Calculated properties

ordered CdS0.5Se0.5 [P3m1], (11-20)-plane biaxial strain: +3% / PBE+D3 (remark: without LO-TO splitting) / highest phonon wavenumber at q = 0 (without LO–TO splitting): 248 1/cm
AlB2N3 [P3m1] / PET-OMat-S (machine-learned potential) / ΔH_f: -0.97 eV per atom
CoAg [Pm-3m] / GGA-PBE (remark: doubtful) / mean magnitude of the group velocity on the Fermi surface: 2.811 10⁵ m/s
Li6CdCl8 [Fm-3m] / SevenNet-0 (machine-learned potential) / K_0: 30 GPa
CdHF [F-43m] / GGA-PBEsol / density ρ: 5.924 g cm⁻³ / mean distance to the closest neighbouring atom: 2.293 Å / lattice constant a: 5.295 Å / avg. NN distance at the Cd site (8 neighbors): 2.293 Å
TiNi2Sb [P6_3/mmc] / DFT-LDA / electronic density of states near the Fermi level (within about 0.2 eV): 0.733 states/eV per atom
ordered Sb2Se1.5Te1.5 [P-1], (001)-plane biaxial strain: -1% / r2SCAN+D3(BJ) / maximum first-shell bond length around selenium: 3.130 Å / lattice strain Δd/d_0 of the (001) planes: 1.012 %
Mn6ZnGeC2 [P4/mmm], under uniaxial strain of +1.5% in the [001] direction / SevenNet-l3i5 (machine-learned potential) / volume per atom: 11.3 Å³ per atom
ordered AlTe0.25Se0.375S0.375 [Cm], (100)-plane biaxial strain: -2.25% / r2SCAN+D3(BJ) / lattice constant a: 16.87 Å / lattice constant b: 3.678 Å / unit-cell edge length c: 12.68 Å / density ρ: 3.407 g cm⁻³ / mean distance to the closest neighbouring atom: 2.401 Å / minimum distance from Al to its nearest neighbors: 2.321 Å
CuPt-type GaAs0.5Sb0.5 / PET-MAD-S 1.6 (machine-learned potential) / stiffness matrix element C44: 31.12 GPa / Hill-averaged Poisson ratio: 0.246 / Vickers hardness (empirical model): 5.186 GPa / polycrystalline P-wave velocity: 4.346 km/s / S-wave velocity of the polycrystalline material: 2.522 km/s / elastic-constant Debye temperature T_D: 281.8 K
CdCuAl4O8 [F-43m] / MACE-MPA-0 (machine-learned potential) / K_0: 168 GPa
Hf3Si3N8 [P-6] / HSE06@PBE / calculated electronic band gap: 3.46 eV
SnAl2HfO6 [R3] / HSE06@PBE / calculated smallest direct gap: 4.080 eV
CoAg2Al [P3m1], magnetic ordering: ferromagnetic / DFT-LDA (remark: doubtful: it includes the strain energy of another functional's geometry) / ΔH_f: 0.07 eV per atom
RhCuAl2 [Fm-3m] / GGA-PBE / electronic density of states near the Fermi level (within about 0.2 eV): 0.361 states/eV per atom / mean magnitude of the group velocity on the Fermi surface: 8.395 10⁵ m/s / direction-averaged Drude plasma frequency: 7.167 eV / bulk resistivity × MFP, directional mean: 8.358 10⁻¹⁶ Ω m²
ordered In0.75Ga0.25Se [P3m1] / r2SCAN+D4 (remark: doubtful: it includes the strain energy of another functional's geometry) / ΔH_f: -0.65 eV per atom
ordered Ga1.5Al0.5O3 [Cm], (001)-plane biaxial strain: +3% / mBJ / calculated electronic band gap: 4.45 eV; vs experiment: Ga1.5Al0.5O3 (alloy, monoclinic beta, C2/m): band gap 5.15 eV (film, XPS energy loss onset)
HfSSe [P3m1] / HSE06 hybrid DFT / calculated electronic band gap: 1.25 eV
Na3AlGeSe [Ima2] / GGA-PBEsol / ΔH_f: -0.45 eV per atom
YAlO3 [R32] / optB88-vdW / calculated smallest direct gap: 4.163 eV
CoNi3Al4 [R-3m] / SCAN / electronic density of states near the Fermi level (within about 0.2 eV): 0.495 states/eV per atom
ordered Mg0.25Zn0.75O [P3m1], (0001)-plane biaxial strain: -1.2% / rigid-ion Morse (force field) / total energy per atom referenced to zero strain: 1.874 meV/atom / mean in-plane stress σ_∥ (positive = tensile): -2.208 GPa
NaAlH4 [P4_2/nmc] / GGA-PBEsol / frequency of the lowest Γ-point optical mode (negative values denote imaginary frequencies): -369.5 1/cm
Sb2S3 [R-3m], (0001)-plane biaxial strain: -1% / PBE+D3(BJ) / volume per atom: 23.4 Å³ per atom; vs experiment: unstrained Sb2S3 (Pnma): volume 24.37 Å³/atom (diffraction)
MgCuP [P-62m] / GGA-PBE / volume per atom: 14.9 Å³ per atom
LaYO3 [P3m1], under uniaxial strain of -1% in the [0001] direction / GGA-PBEsol (remark: doubtful) / hole effective mass (harmonic mean over directions): 3.506 mₑ
L10 NiZn [P4/mmm], (001) biaxial strain, ε_∥ = -2.4%, ε_⊥ = 0 / GGA-PBE / electronic density of states near the Fermi level (within about 0.2 eV): 0.305 states/eV per atom / mean magnitude of the group velocity on the Fermi surface: 7.433 10⁵ m/s / total energy per atom referenced to zero strain: 15.21 meV/atom / mean in-plane stress σ_∥ (positive = tensile): -8.408 GPa
GeO2 [C2221] / GLLB-SC / calculated electronic band gap: 6.53 eV; vs experiment: GeO2 (amorphous): optical gap 5.6 eV (absorption edge, fused glass)
Fe2Co2Ni [I4mm] / EAM (force field) / volume per atom: 11.3 Å³ per atom
ordered Ba0.5Sr0.5HfO3 [Fm-3m] / B3LYP / calculated smallest direct gap: 5.659 eV
ScGa3O6 [Cm] / GGA-PBEsol / density ρ: 5.205 g cm⁻³ / mean distance to the closest neighbouring atom: 1.879 Å / lattice constant a: 12.54 Å / lattice constant b: 3.109 Å / unit-cell edge length c: 5.884 Å / conventional unit-cell parameter β: 103.2 °
MnNi3O4 [P2/m], +2% biaxial strain in the (001) plane / SevenNet-l3i5 (machine-learned potential) / volume per atom: 10.1 Å³ per atom